Computed values

Task: estimate the r²SCAN result for the (100) surface of Y<sub>4</sub>InSe<sub>3</sub> [No. 139] (5.8 Å film).
Answer: ⟨d<sub>NN</sub>⟩ 2.907 Å, slab thickness between the outermost nuclei 3.874 Å and shortest interatomic distance 2.864 Å

Q: What does r²SCAN give for a neutral Zn-site vacancy (site 4 of 4) in Zn<sub>7</sub>SSe<sub>6</sub> [No. 44] (28-atom cell)?
A: The computed maximum gap around the Fermi energy is 1.700 eV and the computed E<sub>gap</sub> (HOMO-LUMO) is 0.000 eV.

Q: What does r²SCAN give for neutral antisite Mo on the W sublattice (site 3 of 3) in ordered W<sub>0.5</sub>Mo<sub>0.5</sub> [No. 38] (36-atom cell)?
A: The average outward movement of the atoms coordinating the defect site is -0.002 Å and the largest displacement of a host atom is 0.002 Å.

Q: What does HSE06 give for TlPO<sub>3</sub> [No. 14]?
A: The computed maximum gap around the Fermi energy is 5.035 eV and the computed E<sub>gap</sub> (HOMO-LUMO) is 5.035 eV.

Q: What does GFN1-xTB (tight binding) give for Sb substituting for Ge (site 2 of 3) in SnGe3Si10 [R3m] (1 in 9)?
A: The density of states within about 0.4 eV of the Fermi energy is 0.169 states/eV per atom.

Task: estimate the PBEsol result for a neutral Fe-site vacancy (next to 2 Fe and 10 Pd) in Fe<sub>3</sub>Pd<sub>5</sub> [No. 65] (32-atom cell, Pd-rich).
Answer: energy of formation 1.24 eV

Q: What does PBEsol give for the (100) surface of SrMg<sub>2</sub>InSn [No. 107] (7.0 Å film)?
A: The density of states within about 0.2 eV of the Fermi energy is 0.483 states/eV per atom.

Task: estimate the r²SCAN+SOC result for Sn-site Al (site 2 of 3) in ordered Sn<sub>0.5</sub>Ge<sub>0.5</sub> [No. 2] (1 in 12).
Answer: density of states within about 0.4 eV of the Fermi energy 0.173 states/eV per atom

Q: What does r²SCAN give for the (100) surface of Na<sub>2</sub>CdTiO<sub>4</sub> [No. 82] (5.1 Å film)?
A: The EA is 2.44 eV.

Task: estimate the r²SCAN result for TiVO<sub>4</sub> [No. 51].
Answer: V/N 11.2 Å3/atom

Q: What does r²SCAN give for the (100) surface of Pd<sub>5</sub>Cu<sub>2</sub>Sb [No. 139] (6.1 Å film)?
A: The computed band gap is 0.00 eV.

Task: estimate the r²SCAN result for a neutral Ga-site vacancy (site 2 of 3) in ordered In<sub>0.375</sub>Ga<sub>0.625</sub>P [No. 38] (32-atom cell, from the pure elements).
Answer: energy of formation 4.65 eV

Task: estimate the r²SCAN result for the (010) surface of V<sub>4</sub>Cr<sub>3</sub> [No. 8] (7.2 Å film).
Answer: work function 3.96 eV

Task: estimate the PBEsol result for Mo-site Pb (next to 2 V and 6 W) in VW<sub>5</sub>Mo<sub>6</sub> [No. 71] (1 in 12) (remark: doubtful: it relaxed to a cell whose proportions differ from the given one's by over 8%).
Answer: ΔE<sub>sub</sub> 3.03 eV

Q: What does HSE06 give for Se-site I (site 1 of 2) in BeCdSe<sub>2</sub> [No. 33] (1 in 16) (remark: doubtful: a missing or small moment may come from starting with too little spin, or none)?
A: The ΔE<sub>sub</sub> is 2.59 eV.

Task: estimate the HSE06 result for a neutral Al-site vacancy (next to 12 Ti) in Ti<sub>8</sub>Al<sub>3</sub> [No. 12] (33-atom cell).
Answer: density of states within about 0.4 eV of the Fermi energy 0.697 states/eV per atom

Task: estimate the HSEsol result for ε-Cu3Sn [Pmmn].
Answer: density of states within about 0.2 eV of the Fermi energy 0.216 states/eV per atom

Q: What does HSE06 give for the (11-20) surface of InAl<sub>2</sub>B<sub>2</sub>As<sub>5</sub> [No. 160] (7.6 Å film)?
A: The computed lowest direct band-gap energy E<sub>dir</sub> is 1.627 eV.

Experimentally, CaCuSb (P63/mmc) has a volume of 23.29 Å³/atom (diffraction).
Q: What does PBEsol give for CaCuSb [P63/mmc]?
A: The V/N is 22.6 Å3/atom.

Task: estimate the r²SCAN+SOC result for La2Cu3Al [P63/mmc].
Answer: density of states within about 0.4 eV of the Fermi energy 0.473 states/eV per atom

Q: What does r²SCAN give for Pt-site Al in RuPt [No. 129] (1 in 16)?
A: The lattice parameter a is 2.711 Å, the cell length c is 7.815 Å, the average bond length at the dopant site (12 nearest neighbors) is 2.753 Å and the relative change in volume per atom is -0.246 %.

Task: estimate the PET-MAD-S 1.6 (machine-learned potential) result for the (110) surface of Ta3Au [P4/mmm] (4.8 Å film).
Answer: surface energy 2.14 J/m2

Task: estimate the PBEsol result for the (100) surface of ordered Sn<sub>0.5</sub>Ge<sub>0.5</sub>Te [No. 43] (6.5 Å film) (remark: doubtful).
Answer: work function 4.53 eV

Task: estimate the HSE06 result for the (110) surface of SrAuAs [No. 109] (12.4 Å film).
Answer: computed band gap 0.62 eV